DFT results

| formula | space group | case | functional | remark | theoretical VBM–CBM gap [eV] | experiment |
|---|---|---|---|---|---|---|
| CsTaI$_6$ | R-3, No. 148 | - | HSE06 | - | 1.7 | - |
| chalcopyrite CuAlSe2 | I-42d | - | HSE06 | - | 2.3 | band gap 2.71 eV (chalcopyrite) |
| CsLiCl$_2$ | P-4m2, No. 115 | - | HSE06 | - | 6.8 | - |
| Ba3BiO3Br3 | Pnma | - | HSE06 | - | 5.1 | - |
| CuAlS2 | P3m1 | - | r2SCAN+rVV10 | - | 1.5 | CuAlS2 (chalcopyrite, I-42d): band gap 3.49 eV (300 K, direct, electroreflectance) |
| BaMg$_2$Bi$_2$ | P-3m1, No. 164 | - | HSE06 | - | 1.1 | - |
| rubidium lead trichloride (RbPbCl$_3$) | Cmmm, No. 65 | - | HSE06 | - | 4.2 | - |
| PbSb2O6-type strontium metaantimonate | P-31m, No. 162 | start: r²SCAN | GW (G0W0@r2SCAN) | - | 5.7 | band gap 5.0 eV (powder, optical) |
| Ba$_2$PCl | R-3m, No. 166 | - | HSE06 | - | 1.8 | - |
| LaMoN$_3$ | R3c, No. 161 | - | HSE06 | - | 2.0 | - |
| lutetium scandate (LuScO$_3$) | Cmcm, No. 63 | - | HSE06 | - | 4.0 | - |
| SrNdON | P21/c | - | PBE | 4f levels left out | 0.8 | - |
| Ba$_2$PbBiO$_6$ | R-3, No. 148 | - | r²SCAN | - | 0.0 | - |
| sodium tetrathiotantalate (Na$_3$TaS$_4$) | P-43n, No. 218 | - | HSE06 | - | 3.5 | - |
| Tl$_2$ZnS$_4$ | Fd-3m, No. 227 | - | HSE06+D3 | - | 1.1 | - |
| KVP | P4/nmm, No. 129 | - | r²SCAN | - | 0.0 | - |
| LaOsGe$_3$ | I4mm, No. 107 | - | PBE | - | 0.0 | - |
| cobalt(III) fluoride (CoF$_3$) | C2/c, No. 15 | - | HSE06 | - | 4.1 | - |
| CrVO4-type InPO4 | Cmcm | - | r2SCAN+U | - | 3.3 | band gap 4.5 eV (orthorhombic) |
| Li$_4$TiS$_4$ | P4$_2$/nmc, No. 137 | - | HSE06 | - | 4.0 | - |
| Mg2NiH4 | C2/c | - | GW (G0W0@r2SCAN) | - | 2.5 | band gap 1.68 eV (low-temperature monoclinic, powder, resistivity and reflection) |
| sodium tin trichloride (NaSnCl$_3$) | R3c, No. 161 | - | r2SCAN+rVV10 | - | 3.7 | - |
| B2SeS | P2/m | - | HSE06 | - | 2.6 | - |
| KBiClF$_7$ | C2/m, No. 12 | start: HSE06 | GW (G0W0@HSE06) | - | 6.8 | - |